Q: What does SCAN give for a fluorine dopant on an oxygen site in TiO₂ (P6₄22, No. 181) (16.7% F)?
A: The M_tot per cell is 1 μB and the highest spin moment of any atom is 0.450 μB.

Q: What does PBE+D3(BJ) give for an atomically thin sheet of HfSSe (P3m1, No. 156) (2 layers)?
A: The ionization potential is 5.70 eV.

Q: What does GGA-PBE give for an alpha-MnTe(112̄0) slab (6.3 Å film) (remark: not the ground state)?
A: The surface energy γ is 0.46 J m-2.

Q: What does GGA-PBEsol give for the (010) surface of Ga2AlAs3 (Imm2) (6.0 Å film)?
A: The ionization potential is 5.25 eV.

Task: estimate the DFT-LDA result for a CoNiSi₂(010) slab (Pmc2₁, No. 26) (11.5 Å film).
Answer: D(E) averaged from about 0.2 eV below to about 0.2 eV above E_F 0.491 states/eV per atom

Q: What does GGA-PBEsol give for Cd₂TeSe (C222, No. 21) (under -3.6% of biaxial strain in the (110) plane ({100} on the underlying cubic axes))?
A: The lattice parameter along the a axis is 6.077 angstrom, the b-axis length is 6.595 angstrom and the unit cell dimension c is 6.043 angstrom.

Q: What does r2SCAN meta-GGA give for an atomically thin sheet of 3R-MoS₂ (3 layers) (remark: doubtful)?
A: The ionization potential is 5.35 eV.
In experiments on MoS2 (2H monolayer, P63/mmc), the ionisation energy is 6.02 eV (monolayer, UPS).

Task: estimate the MS2 result for a (0001) surface slab of Pb (about 12 Å thick, with Ge for the outermost Pb).
Answer: WF 4.78 eV